## Eu1 Os4 Sb12 [Im-3], uniaxial strain ε = +1% along [111]
PBE results
calculated bandgap: 0.0 eV

## beta-Si3N4, relaxed from P63/m
PBEsol results
lowest ω_opt(Γ) (< 0 if imaginary): 174.3 cm^-1
average ε∞: 4.307
n_avg (long-wavelength limit, mean over directions): 2.075
extraordinary minus ordinary refractive index: 0.019
lab value: electronic permittivity = 4, refractive index = 2.11 (β, at 589 nm, greatest principal value)

## S1 Se1 Zn2 [P-4m2], +0.75% equibiaxial strain in (110)
PBE results
remark: without LO-TO splitting
highest phonon wavenumber at q = 0 (without LO–TO splitting): 268 cm^-1

## As2 B1 Sb1 [P3m1]
rev-vdW-DF2 results
heat of formation: 0.4 eV atom⁻¹

## Cd1 Hg3 S3 Se3 Zn2 [P31m]
HSE06@PBE results
calculated minimum direct band gap: 1.081 eV

## Be2MnV2O6 [Pnnm]
PBE+U results
average volume per atom: 10 A^3/atom

## CoNiIn [P3m1]
vdW-DF results
DOS near EF (about ±0.2 eV): 0.980 states/eV per atom
spin polarisation of the electronic states near the Fermi level: -45.78 %
maximum local spin moment: 0.993 Bohr magnetons

## MgAgN [Pnma], +1.6% uniaxial strain along [100]
PET-MAD-S 1.6 (machine-learned potential) results
average volume per atom: 13 A^3/atom

## PtNiGe [I-4m2], -1.5% biaxial strain in the (001) plane
SevenNet-l3i5 (machine-learned potential) results
strain energy: 1.043 meV per atom
mean in-plane stress (negative in compression): -0.845 GPa

## Ge1 Si4 Sn1 [Cm], uniaxial strain ε = +0.8% along [100]
MACE-MPA-0 (machine-learned potential) results
strain energy: 0.498 meV per atom
longitudinal stress in uniaxial tension (+) or compression (−): 0.788 GPa

## Al1 Bi1 Fe2 O6 [R3], -1.6% equibiaxial strain in (0001)
SCAN results
magnetic moment: 0.0 μ_B/atom

## Ba1 In6 Zr1 [P4/mmm], +2% strain along [001], no Poisson relaxation
LDA results
DOS near EF (about ±0.2 eV): 0.485 states/eV per atom

## AuCuSn8 [C222], -1.6% uniaxial strain along [010]
SevenNet-0 (machine-learned potential) results
strain energy: 0.561 meV per atom
longitudinal stress in uniaxial tension (+) or compression (−): -0.419 GPa

## N5 Nb1 Ti4 [C2/m], biaxially strained by +2% in the (010) plane, cell otherwise fixed
r2SCAN results
DOS near EF (about ±0.2 eV): 0.441 states/eV per atom
strain energy: 15.80 meV per atom
mean in-plane stress (negative in compression): 12.89 GPa

## Pd1 Ti2 Zn1 [P4/mmm]
PBE results
DOS near EF (about ±0.2 eV): 1.113 states/eV per atom
⟨vF⟩: 2.521 10⁵ m/s

## Ba1 O6 Sr1 Ti2 [P4mm]
r2SCAN+D3(BJ) results
lowest ω_opt(Γ) (< 0 if imaginary): -82.55 cm^-1

## fcc W
GFN1-xTB (tight binding) results
remark: doubtful: the cell is unstable against strain in DFT
arithmetic mean of the Voigt and Reuss shear moduli: 25.99 GPa
VRH Young's modulus: 75.68 GPa
single-crystal elastic constant C11: 289.4 GPa
single-crystal elastic constant C12: 285.6 GPa
single-crystal elastic constant C44: 77.61 GPa
lab value: W (Im-3m): Young's modulus = 406 GPa; W (bcc, Im-3m): shear modulus = 160.6 GPa

## Li3 Ni2 O6 Sb1 [C2/m], C2/m-ordered, unlike-pair fraction 56%
MACE-MPA-0 (machine-learned potential) results
average volume per atom: 10 A^3/atom

## Ge1 Se4 Sn1 [P2/m], -1.5% equibiaxial strain in (100)
LDA results
remark: doubtful
DOS near EF (about ±0.2 eV): 0.192 states/eV per atom
strain energy: 3.433 meV per atom

## monoclinic Ba2BiTaO6
PBE results
conduction-band effective mass: 0.49 m₀

## Mo1 S4 Zr1 [P-6m2]
r2SCAN+rVV10 results
arithmetic mean of the Voigt and Reuss shear moduli: 24.17 GPa
VRH Young's modulus: 62.23 GPa
single-crystal elastic constant C11: 168.6 GPa
single-crystal elastic constant C12: 69.94 GPa
single-crystal elastic constant C13: 8.70 GPa
single-crystal elastic constant C33: 44.57 GPa

## HfSSe [P2/m], +1% uniaxial strain along [001]
HSE06@PBE results
calculated minimum direct band gap: 1.463 eV

## rock salt SnSb [Fm-3m]
LAK results
VRH Poisson's ratio: 0.245
vL (polycrystal): 3.548 km/s
transverse wave speed cT in a polycrystalline solid: 2.062 km/s
θD from elastic constants: 216.5 K
lab value: SnSb (rhombohedral, incommensurately modulated superlattice, R-3m): Debye temperature = 208 K (calorimetric, specific heat)

## Hf1 Si8 Ti7 [Pm]
PBEsol results
remark: doubtful: it includes the strain energy of another functional's geometry
heat of formation: -0.8 eV atom⁻¹

## N1 Ti1 [Fm-3m], under 9 GPa
PBEsol results
average volume per atom: 9 A^3/atom
lab value: N1 Ti1 (Fm-3m) at ambient pressure: volume = 9.51 Å³/atom (diffraction)

## Ag1 As1 Ba1 [P6_3/mmc]
PET-MAD-S 1.6 (machine-learned potential) results
average volume per atom: 28 A^3/atom
lab value: volume = 27.32 Å³/atom (diffraction)

## Ge1 Si3 Ti2 W2 [Pmm2], -1% equibiaxial strain in (010)
PET-OMat-S (machine-learned potential) results
strain energy: 2.019 meV per atom
mean in-plane stress (negative in compression): -2.320 GPa

## Al2 As1 Ga2 P3 [Fmm2], uniaxial strain ε = +2% along [010]
PBE results
harmonic mean of the directional hole effective masses: 0.248 m₀
strain energy: 3.151 meV per atom
longitudinal stress in uniaxial tension (+) or compression (−): 2.322 GPa

## Zn4ZrBi2As2 [P4/mmm]
MACE-MPA-0 (machine-learned potential) results
lowest ω_opt(Γ) (< 0 if imaginary): 21.23 cm^-1

## BaSnTi2O6 [Pmm2]
PBEsol results
remark: without LO-TO splitting
highest phonon wavenumber at q = 0 (without LO–TO splitting): 774 cm^-1

## Pt3Hg [Pm-3m], +1.6% biaxial strain in the (111) plane
r2SCAN results
DOS near EF (about ±0.2 eV): 0.925 states/eV per atom
⟨vF⟩: 4.083 10⁵ m/s
strain energy: 3.891 meV per atom
mean in-plane stress (negative in compression): 2.438 GPa

## N5 Nb1 Ta4 [Amm2], -3% equibiaxial strain in (001)
LAK results
average volume per atom: 11 A^3/atom